Calculated properties

Formula, Space group, System, Method, Remark, Result, experiment
Lu3AgGa2, "P4/mmm, No. 123", -, PBEsol, -, bulk modulus 78 GPa, -
YInCO, "R-3m, No. 166", -, r2SCAN, doubtful, static permittivity 20.4, -
RuCuP, "F-43m, No. 216", -, PBEsol, -, "elastic constant C44 69.61 GPa; Drude plasma energy (mean over directions) 6.583 eV; resistivity times mean free path, ρλ (mean over directions) 8.076 10⁻¹⁶ Ω m²; Poisson's ratio (Hill average) 0.356; longitudinal speed of sound in a polycrystal 6.087 km/s; transverse speed of sound in a polycrystal 2.878 km/s", -
Al2NP, "R3m, No. 160", biaxially strained by -4.5% in the (0001) plane, r2SCAN, without LO-TO splitting, top optical phonon 669 cm⁻¹, -
In3Ga2B2P7, R3m, -, GFN1-xTB (tight binding), -, volume 21.1 Å³ per atom, -
lanthanum fluoride selenide, "P4/nmm, No. 129", using the YSeF cell parameters, rev-vdW-DF2, -, calculated band gap 0.47 eV, "unstrained LaSeF (P4/nmm): band gap 2.3 eV (powder, diffuse reflectance)"
scandium tantalate, "C2/m, No. 12", -, MVS, doubtful, hole mass (harmonic mean over directions) 6.520 m_e, -
MgTi5, "P-6m2, No. 187", external pressure of 10 GPa, HSE03, -, lowest optical phonon at the zone centre (negative if imaginary) 53.69 cm⁻¹, -